formula	space group	system	functional	remark	result	experimental value
Mn2SnTe4	Cmmm	-	GGA-PBEsol	not the ground state	near-Fermi-level density of states (DOS, window half-width ≈ 0.2 eV) 0.419 states/eV per atom; isotropic shear modulus μ (Hill approximation) 24.69 GPa; isotropic Young's modulus in the Voigt–Reuss–Hill (VRH) scheme 62.62 GPa; maximum spin magnetic moment on a single atom 3.993 μB; isotropic Poisson ratio (VRH) 0.268; longitudinal sound velocity v_l (polycrystalline) 3.377 km/s	-
Lu2RuNi3	R-3m	-3.6% biaxial strain in the (10-10) plane	rev-vdW-DF2	-	near-Fermi-level density of states (DOS, window half-width ≈ 0.2 eV) 0.912 states/eV per atom	-
ordered W0.25Mo0.75Ru	P-6m2	-	PBEsol+SOC	-	near-Fermi-level density of states (DOS, window half-width ≈ 0.2 eV) 0.865 states/eV per atom	-
YScCu2Ge2	P3m1	-	GGA-PBEsol	-	near-Fermi-level density of states (DOS, window half-width ≈ 0.2 eV) 0.208 states/eV per atom; isotropic shear modulus μ (Hill approximation) 71.64 GPa; isotropic Young's modulus in the Voigt–Reuss–Hill (VRH) scheme 175.5 GPa; elastic stiffness c11 221.5 GPa; elastic stiffness c12 77.28 GPa; elastic stiffness c13 59.47 GPa	-
Nb3RuMo4	P4/mmm	-	r²SCAN+SOC	-	near-Fermi-level density of states (DOS, window half-width ≈ 0.2 eV) 0.905 states/eV per atom	-
PbGe4C	I-4m2	external pressure of 3 GPa	HSE	-	near-Fermi-level density of states (DOS, window half-width ≈ 0.2 eV) 0.192 states/eV per atom	-
FeAu3	I4/mmm	-	HISS	-	near-Fermi-level density of states (DOS, window half-width ≈ 0.2 eV) 0.243 states/eV per atom; spin polarization near E_F -5.08 %; maximum spin magnetic moment on a single atom 3.696 μB	FeAu3 (alloy, Fm-3m): ordered moment 3 μB (for Fe, SQUID magnetometry)
Zr4MgSn	I422	constrained to the Zr4AlSn lattice	mBEEF	-	near-Fermi-level density of states (DOS, window half-width ≈ 0.2 eV) 0.949 states/eV per atom	-
Lu2NiZn	Fm-3m	-	r²SCAN+rVV10	-	near-Fermi-level density of states (DOS, window half-width ≈ 0.2 eV) 0.505 states/eV per atom; mean Fermi speed 5.392 10⁵ m/s	-
Hf2CuPd	Fm-3m	-	LDA	-	near-Fermi-level density of states (DOS, window half-width ≈ 0.2 eV) 0.946 states/eV per atom; mean Fermi speed 4.029 10⁵ m/s	-
MgY3C	Pm-3m	uniaxial ε_[110] = +3%, ε_⊥ = 0	r²SCAN-L	-	near-Fermi-level density of states (DOS, window half-width ≈ 0.2 eV) 1.257 states/eV per atom; strain energy 7.536 meV per atom; applied uniaxial stress (σ > 0 for tension) 3.571 GPa	-
ordered Si0.5Ge0.125Sn0.375	Cmm2	under biaxial strain of +4.5% in the (001) plane	WC+SOC	-	near-Fermi-level density of states (DOS, window half-width ≈ 0.2 eV) 0.064 states/eV per atom	-
WGeSi	F222	-	HSE	-	near-Fermi-level density of states (DOS, window half-width ≈ 0.2 eV) 0.304 states/eV per atom	-
NbGa3	I4/mmm	+0.8% strain applied along the [001] axis	PBEsol+SOC	-	near-Fermi-level density of states (DOS, window half-width ≈ 0.2 eV) 0.164 states/eV per atom; mean Fermi speed 3.390 10⁵ m/s	-
AuInSe2	R3m	-	vdW-DF-cx	-	near-Fermi-level density of states (DOS, window half-width ≈ 0.2 eV) 0.258 states/eV per atom; mean Fermi speed 3.657 10⁵ m/s	-
EuTi2Ir2	I4/mmm	constrained to the CaTi2Ir2 lattice	LDA (VWN)	-	near-Fermi-level density of states (DOS, window half-width ≈ 0.2 eV) 1.411 states/eV per atom; spin polarization near E_F 40.66 %; maximum spin magnetic moment on a single atom 6.627 μB	-